Q: What does LDA give for MoTiPb2O6 (Fm-3m) (remark: doubtful: it includes the strain energy of another functional's geometry)?
A: The enthalpy of formation is -2.28 eV per atom.

Q: What does PBEsol give for ordered W0.25Mo0.75Te2 (Pmm2) (remark: doubtful: it includes the strain energy of another functional's geometry)?
A: The enthalpy of formation is -0.16 eV per atom.

Task: estimate the PBEsol0 result for Ti2LaLiO6 (I-42m) (pressure: 3 GPa).
Answer: calculated direct band gap 4.337 eV

Q: What does r²SCANh give for berlinite (AlPO4) (P3121) (at 5 GPa)?
A: The calculated direct band gap is 7.747 eV.

Q: What does PBEsol give for CuKH3 (I4/mcm)?
A: The V/N is 11.1 Å³ per atom.

Task: estimate the PBE+D3(BJ) result for Sb2OSe2 (P4/nmm) (uniaxially strained by -3% along [100]).
Answer: V/N 21.8 Å³ per atom

Q: What does PBEsol+D3(BJ) give for silicon diselenide (SiSe2) (P-3m1)?
A: The calculated direct band gap is 1.169 eV.

Q: What does PBEsol give for Ge9Si5 (R3m)?
A: The V/N is 21.7 Å³ per atom.

Task: estimate the PBE result for Zn2CdMgO4 (Amm2) ((001) biaxial strain, ε_∥ = +2.4%, ε_⊥ = 0).
Answer: CBM effective mass 0.17 mₑ

Q: What does rev-vdW-DF2 give for ScCsCl4 (P42/nmc) (remark: doubtful: it includes the strain energy of another functional's geometry)?
A: The enthalpy of formation is -2.27 eV per atom.

Q: What does PBE give for ordered Ge0.125Si0.875 (P-43m) ((001) biaxial strain, ε_∥ = -2.25%, ε_⊥ = 0)?
A: The ΔE vs. the undeformed cell is 13.98 meV per atom and the avg. in-plane stress (+ = tension) is -5.029 GPa.

Q: What does PBEsol give for zinc silicon nitride (ZnSiN2) (R3m) (remark: doubtful)?
A: The ε_s is 10.9.

Q: What does PBEsol give for Cr3Li2TeO8 (R-3m) (biaxially strained by +2.25% in the (10-10) plane)?
A: The calculated band gap is 0.00 eV.

Task: estimate the r2SCAN result for HfZr4O10 (I4/m).
Answer: V/N 10.9 Å³ per atom

Task: estimate the PBEsol result for SnSi2O6 (C2) (biaxially strained by -1.6% in the (001) plane) (remark: doubtful).
Answer: direction-averaged hole mass m_h (harmonic mean) 3.140 mₑ

Task: estimate the WC result for HfNb2CN2 (P-3m1).
Answer: calculated band gap 0.00 eV

Q: What does r2SCAN give for CdHgSe2 (P3m1) (+1% biaxial strain in the (0001) plane)?
A: The ΔE vs. the undeformed cell is 1.364 meV per atom and the avg. in-plane stress (+ = tension) is 0.819 GPa.

Q: What does PBEsol give for chromium niobate (CrNbO4) (Cmcm) (using the CrVO4 cell parameters) (remark: doubtful)?
A: The direction-averaged hole mass m_h (harmonic mean) is 2.323 mₑ.

Task: estimate the AM05 result for W7VN8 (P3m1).
Answer: electronic density of states near the Fermi level (within about 0.4 eV) 0.421 states/eV per atom

Q: What does PBE give for B27 titanium monosilicide (uniaxially strained by -1% along [100])?
A: The lattice constant a is 6.470 Å, the b is 3.660 Å, the unit cell dimension c is 5.015 Å, the mass density is 4.248 g/cc, the nearest-neighbor distance averaged over all atoms is 2.489 Å and the minimum distance from Si to its nearest neighbors is 2.408 Å.
Measurements on TiSi (Pnma) find a = 6.55, b = 3.64, c = 4.99 Å (published cell of synthetic TiSi, on the paper's own axes). Measurements on unstrained TiSi (yeite, FeB type, Pnma) find a density of 4.24 g/cm³ (single crystal, calculated from EBSD cell and empirical formula).

Q: What does GW (G0W0 from PBE) give for ScAlN2 (P4/mmm) (+3% biaxial strain in the (100) plane, other dimensions held)?
A: The calculated band gap is 1.71 eV.

Task: estimate the vdW-DF-cx result for InS (C2/m) (on the lattice of InSe).
Answer: frequency of the lowest Γ-point optical mode (negative values denote imaginary frequencies) 61.86 cm⁻¹

Q: What does PBEsol give for Al2PtRh (P4/mmm) (biaxially strained by -2.25% in the (001) plane)?
A: The frequency of the lowest Γ-point optical mode (negative values denote imaginary frequencies) is 94.50 cm⁻¹.

Q: What does MACE-MPA-0 (machine-learned potential) give for Pt2NI (P-4m2)?
A: The enthalpy of formation is 0.50 eV per atom.

Q: What does PBEsol give for PbCdSe2 (P-4m2)?
A: The frequency of the lowest Γ-point optical mode (negative values denote imaginary frequencies) is 30.70 cm⁻¹.

Task: estimate the B3LYP result for AlIn2YO6 (R3).
Answer: calculated band gap 4.59 eV

Task: estimate the PBEsol result for hafnium disilicide (HfSi2) (P6/mmm).
Answer: electronic density of states near the Fermi level (within about 0.2 eV) 0.540 states/eV per atom, avg. Fermi velocity v_F 7.165 10⁵ m/s and ΔE relative to Fddd 376.4 meV per atom

Q: What does PBE give for hexagonal tungsten mononitride (P-6m2) (biaxially strained by +3% in the (0001) plane)?
A: The lattice strain perpendicular to the (0001) planes is -2.293 %.

Q: What does PBEsol give for GeSb2Se4 (I-4m2) (at 3 GPa)?
A: The volumetric change is -4.560 %.

Task: estimate the PET-OMAD-S+D3(BJ) (machine-learned potential) result for VIrSr2O6 (I4/m) (biaxially strained by +2% in the (110) plane).
Answer: V/N 11.6 Å³ per atom

Task: estimate the PBEsol result for ZnWO4 (P2/c) (-0.75% uniaxial strain along [100]).
Answer: ΔE vs. the undeformed cell 0.352 meV per atom and uniaxial stress (tension positive) -1.155 GPa

Task: estimate the PBE result for AlGa3In4N8 (Pm) (strained +1.5% in shear between [001] and [010]).
Answer: direction-averaged hole mass m_h (harmonic mean) 0.200 mₑ, ΔE vs. the undeformed cell 0.588 meV per atom and shearing stress (τ) 0.922 GPa